We ran DFT (PBE) on the (110) bcc Mo surface (8.9 Å slab) and found that its electronic DOS in a window of about ±0.2 eV centered on the Fermi energy is 0.971 states/eV per atom.
When ScAlSe3 (P3m1) is calculated with DFT-LDA, the C13 is 17.58 GPa, the C33 is 54.82 GPa, the C44 is 11.61 GPa and the Poisson's ratio (Hill) is 0.284.
When WRu (P-6m2) is calculated with RPBE, the electronic DOS in a window of about ±0.4 eV centered on the Fermi energy is 0.859 states/eV per atom.
When a neutral Zr interstitial in ZrAs (Fm-3m) (32-atom cell) is calculated with DFT-LDA, the largest host-atom relaxation distance is 0.431 angstrom.
When a neutral V_Se center in Cd2HgSeTe2 (P3m1) (relative to the pure elements, supercell of 24 atoms) is calculated with PET-OMat-S (machine-learned potential), the formation enthalpy is 2.4 eV.
When a sheet of Ga2AsI (Cm) (2-layer-thick film) is calculated with r2SCAN+D3(BJ) (remark: doubtful), the WF is 4.4 eV.
We ran DFT (PBEsol) on a neutral Ge_Si center (site 1 of 2) in ordered Ge0.25Si0.75O2 (C2) (relative to the pure elements, supercell of 24 atoms) and found that its formation enthalpy is 3.6 eV.
We ran DFT (PBEsol) on a neutral V_Zr center in ordered Zr0.5Ti0.5N (R-3m) (28-atom host supercell) and found that its electronic DOS in a window of about ±0.4 eV centered on the Fermi energy is 0.290 states/eV per atom.
When the (100) surface of SrCaTi2O6 (I-42m) (8.2 Å film) is calculated with DFT (PBEsol), the ionization potential (IP) is 5.9 eV.
When a neutral V_Nb center in sulvanite Cu3NbS4 (P-43m) (relative to the pure elements, supercell of 32 atoms) is calculated with DFT (r2SCAN), the formation enthalpy is 6.2 eV.
When the (11-20) ordered In0.5Ga0.5As surface (R3m) (10.6 Å slab) is calculated with PBE+D3(BJ), the ionization potential (IP) is 4.8 eV.
When a neutral Ga_Sb center (site 2 of 2) in In2Ga4P3Sb3 (Pmm2) (relative to the pure elements, supercell of 24 atoms) is calculated with DFT (r2SCAN), the formation enthalpy is 1.0 eV.
When the (0001) dhcp Al surface (16.5 Å slab) is calculated with DFT (r2SCAN), the ⟨d_NN⟩ is 2.808 angstrom, the slab thickness between the outermost nuclei is 14.10 angstrom and the shortest nearest-neighbor distance is 2.808 angstrom.
We ran DFT (PBEsol) on a neutral V_Zn center in ordered Zn2Sn0.5Si0.5O4 (I-4) (28-atom host supercell) and found that its M_tot per cell is 2 μB and its maximum atom-resolved spin moment is 0.260 μB.
When a sheet of ordered Hf0.75Ti0.25S2 (P-3m1) (layer count 1) is calculated with PBE+D3(BJ), the ⟨d_NN⟩ is 2.486 angstrom, the thickness d from the bottommost to the topmost atom is 2.947 angstrom and the cell length a is 7.122 angstrom.
When the (111) cubic Ag2O surface (Pn-3m) (10.9 Å slab) is calculated with DFT (PBEsol), the ⟨d_NN⟩ is 2.040 angstrom, the slab thickness between the outermost nuclei is 9.483 angstrom and the shortest nearest-neighbor distance is 2.012 angstrom.
When the (100) Ni3IrGe2Si2 surface (I4mm) (6.9 Å slab) is calculated with DFT (r2SCAN), the WF is 4.8 eV.
When K3AuSi3Ge (Pmn21) is calculated with optB88-vdW, the hole conductivity effective mass (directional harmonic mean) is 0.478 m₀.
We ran DFT-LDA on a neutral V_Ba center (site 1 of 2) in 1:2 ordered perovskite Ba3MgNb2O9 (relative to the pure elements, supercell of 30 atoms) (remark: doubtful: it includes the strain energy of another functional's geometry) and found that its formation enthalpy is 10.5 eV.
When the (11-20) surface of HfTaN2 (P-6m2) (7.5 Å film) is calculated with DFT (r2SCAN), the E_surf is 2.5 J/m2.
When the (11-20) ordered Cd0.5Zn0.5Se surface (P3m1) (4.1 Å slab) is calculated with SevenNet-0+D3(BJ) (machine-learned potential), the E_surf is 0.4 J/m2.
We ran optB88-vdW on the (110) surface of Nb2Cr2CN (P4mm) (6.4 Å film) and found that its electronic DOS in a window of about ±0.2 eV centered on the Fermi energy is 0.608 states/eV per atom.
We ran DFT (PBE) on the (001) surface of FeB-type MnB (Pnma) (4.1 Å film) (remark: doubtful) and found that its electronic DOS in a window of about ±0.2 eV centered on the Fermi energy is 0.405 states/eV per atom, its spin polarization near the Fermi level is 38.69 % and its maximum atom-resolved spin moment is 3.081 μB.
In the lab, In0.75Ga0.25P (P63mc) shows a band gap of 1.6 eV (nanostructure, 10 K, photoluminescence assigned to band-to-band emission). We ran HSE06@PBE on the (010) ordered In0.75Ga0.25P surface (Cm) (10.2 Å slab) and found that its calculated lowest direct bandgap is 2.035 eV.
When a neutral V_N center (site 3 of 4) in alpha-Ge3N4 (28-atom host supercell) is calculated with DFT (r2SCAN) (remark: doubtful), the calculated widest band gap in the vicinity of the Fermi level is 0.725 eV.
We ran DFT (PBE) on the (010) Ag2CuSn surface (P21/m) (4.6 Å slab) and found that its ⟨d_NN⟩ is 2.750 angstrom, its slab thickness between the outermost nuclei is 2.529 angstrom and its shortest nearest-neighbor distance is 2.658 angstrom.
We ran DFT (PBE) on a neutral F_i center in alpha-TeO2 (24-atom host supercell) and found that its M_tot per cell is 0.987 μB and its maximum atom-resolved spin moment is 0.206 μB.
When ScGaN2 (R-3m) is calculated with DFT (PBEsol), the cell length a is 3.106 angstrom and the lattice constant c is 14.75 angstrom.
When the (001) PdSn4 surface (Ccce) (6.4 Å slab) is calculated with DFT (PBEsol), the WF is 4.2 eV.
We ran DFT-LDA on a (010) film of CoFe (about 12 Å thick ({110} on the underlying cubic axes), with Mn for the outermost Fe) and found that its WF is 4.9 eV.
We ran DFT-LDA on a sheet of AgNO2 (Imm2) (5-layer-thick film) and found that its CBM depth below vacuum is 6.0 eV.
When the (110) rock-salt RbBr surface (Fm-3m) (7.4 Å slab) is calculated with DFT-LDA (remark: doubtful: it includes the strain energy of another functional's geometry), the E_surf is 0.3 J/m2.